## CuAu-ordered Ga₀.₅Al₀.₅N in P4̄m2
DFT (PBE) results
static permittivity: 9.6

## Li₂Lu in Fd3̄m
DFT (PBEsol) results
energy of formation: 0.15 eV/atom

## InGaAlAs₃ in P3m1
GFN1-xTB (tight binding) results
volume: 23.8 Å³/atom

## InPb in Pm3̄m
PW91 results
volume: 29.9 Å³/atom

## Li₂Y in Fd3̄m, constrained to the Li₂Ca lattice
MACE-MPA-0 (machine-learned potential) results
bulk modulus: 12 GPa

## rhombohedral antimony in R3̄m
r2SCAN meta-GGA results
volume: 31.5 Å³/atom
measured: volume = 30.21 Å³/atom (299 K, diffraction)

## TaAl in P4/mmm, +1% uniaxial strain along [001]
PET-OMat-S (machine-learned potential) results
lowest optical phonon at the zone centre (negative if imaginary): 211.0 cm⁻¹

## titanium orthosilicate in Cmmm
GW (G0W0@PBE) results
calculated band gap: 2.87 eV

## HfPtVTe₆ in P3m1
PBE+D3(BJ) results
density of states within about 0.2 eV of the Fermi level: 0.507 states/eV per atom
spin polarisation near the Fermi level: 51.49 %
largest spin moment on one atom: 1.586 μB

## beta-bismuth monoiodide, biaxially strained by +3.6% in the (100) plane
r2SCAN+D3(BJ) results
remark: doubtful
hole mass (harmonic mean over directions): 0.358 m_e

## ordered InSe₀.₅S₀.₅ in R3m
PBE+D3 results
calculated band gap: 0.51 eV

## ordered Cd₀.₅Zn₀.₅Te in R3m
DFT (PBEsol) results
shear modulus (Hill average): 18.32 GPa
Young's modulus (Hill average): 48.47 GPa
energy relative to the P3m1 structure: -4.63 meV/atom
Poisson's ratio (Hill average): 0.323
longitudinal speed of sound in a polycrystal: 3.461 km/s